- α-GeSe (space group Pnma): vdW-DF3-opt2 mass per unit volume 5.41 g cm⁻³, energy relative to the most stable decomposition products 8 meV per atom; vs measured: density 5.56 g/cm³ (orthorhombic)
- Ag3 Cu10 Ni14 (space group P-3m1, No. 164): DFT (r2SCAN) (remark: the magnetic order is undecided) site magnetic moment (max.) 0.53 Bohr magnetons, saturation magnetic polarisation Js 0.23 T, magnitude of the spin polarization at the Fermi level 50 %, energetic preference for ferromagnetism over the lowest-lying alternative ordering -1 meV per magnetic atom
- Ac2 Be1 O4 (space group P21/c, No. 14): DFT (r2SCAN) computed Eg 4.59 eV
- 1T-VS2: r2SCAN+rVV10 sliding energy barrier 3.08 meV Å⁻², interlayer sliding barrier (at the harder gap if there are two) 3.08 meV Å⁻²
- ScIn7O12 (space group R-3): the study of doping limits (r2SCAN, against HSE06's band edges) Fermi-level limit for hole doping, measured upward from the top of the valence band 0.94 eV, n-type doping limit below the conduction band minimum -1.69 eV
- C5 Hf4 Mo1 (space group I4/m, No. 87): DFT (r2SCAN) magnetic moment 0.00 μ_B/atom
- Cu3 H2 O12 Si4 (space group C2/c, No. 15): r2SCAN+U+rVV10 computed Eg 2.32 eV
- YRh3O6 (space group P212121): DFT (r2SCAN) enthalpy of formation -1.67 eV per atom
- I1 Rb1 (space group Cmcm, No. 63): r2SCAN+rVV10 magnetic moment 0.00 μ_B/atom
- Ga2 Nb3 (space group P4/mbm, No. 127): DFT (r2SCAN) average volume per atom 16.7 Å3/atom; vs measured: volume 16.77 Å³/atom (diffraction)
- (1 0 0) Al2 Ge2 O10 Te1 surface (space group P42/mnm, No. 136): r2SCAN+rVV10 E_vac − E_VBM (semilocal DFT) 8.72 eV, electron affinity (semilocal DFT) 6.17 eV
- Tl2Ge6S7 (space group Cm): hybrid DFT (HSE06) computed Eg 0.36 eV
- (0 0 1) F4 Sn1 surface (space group I4/mmm, No. 139): r2SCAN+rVV10 surface formation energy 0.29 J m-2
- 18H-SiC (space group P3m1): HSE06+D3 magnetic moment 0.00 μ_B/atom
- Pt: DFT (r2SCAN) enthalpy of formation 0.00 eV per atom
- (1 0 0) Cu1 Ir1 Ni4 Ta1 Te2 surface (space group C2/m, No. 12), spin-paired calculation: DFT (r2SCAN) E_vac − EF 4.10 eV
- (10-10) dhcp La surface: DFT (r2SCAN) surface formation energy 0.78 J m-2
- As2 Mo1 Te2 (space group P3m1, No. 156): optB86b-vdW average volume per atom 25.5 Å3/atom
- (1 1 1) Au1 Ho1 Ni4 surface (space group F-43m, No. 216): DFT (r2SCAN) r2SCAN molecular adsorption energy of NH3 -0.64 eV
- Ba1 O16 Ta6 (space group Amm2, No. 38): hybrid DFT (HSE06) computed lowest direct bandgap 4.49 eV, computed Eg (with SOC) 3.75 eV, mass per unit volume 8.17 g cm⁻³, energy relative to the most stable decomposition products 7 meV per atom
- B3 O6 Y1 (space group P-1, No. 2): r2SCAN+rVV10 mass per unit volume 3.65 g cm⁻³, energy relative to the most stable decomposition products 61 meV per atom, cohesive energy of the solid 6.99 eV per atom
- MgNi21Pt42Ag8 (space group P3m1): DFT (r2SCAN) mass per unit volume 16.50 g cm⁻³, energy relative to the most stable decomposition products 18 meV per atom, cohesive energy of the solid 5.15 eV per atom, density of states at the Fermi energy 0.57 per eV per atom
- Al2 B1 Mn1 (space group Pmmm, No. 47): DFT (r2SCAN) magnetic moment 0.00 μ_B/atom
- Cu1 Li7 O12 Si4 (space group P1, No. 1): DFT (r2SCAN) magnetic moment 0.00 μ_B/atom
- CoMn2AuO6 (space group C2/m): r2SCAN+U enthalpy of formation -1.37 eV per atom
- (2 1 0) Si4 Ti5 surface (space group P41212, No. 92): DFT (r2SCAN) E_vac − EF 4.06 eV
- Ag8 Cd1 Ga6 Mg16 Pb1 S32 (space group P-42m, No. 111): r2SCANh magnetic moment 0.00 μ_B/atom
- Cu2 Hg1 Se4 Si1 (space group I-42m, No. 121): DFT (r2SCAN) computed Eg 0.23 eV
- Bi6 Ca4 O13 (space group Amm2, No. 38): DFT (r2SCAN) computed Eg 2.27 eV; vs measured: band gap 2.82 eV (powder, diffuse reflectance)
- As4 La1 Rh3 Ru3 (space group P-6m2, No. 187), hydrogen interstitial: DFT-LDA H binding energy (one added atom) -0.20 eV, relaxation volume of one H interstitial 2.7 Å3, change in total cell magnetisation on addition of one hydrogen atom 0.00 Bohr magnetons
- SrCa2Al2N4 (space group C2): DFT (r2SCAN) bulk modulus 114 GPa
- F1 Hf1 O3 Sc1 (space group P21/c, No. 14): DFT (r2SCAN) shear modulus G 84 GPa, E 217 GPa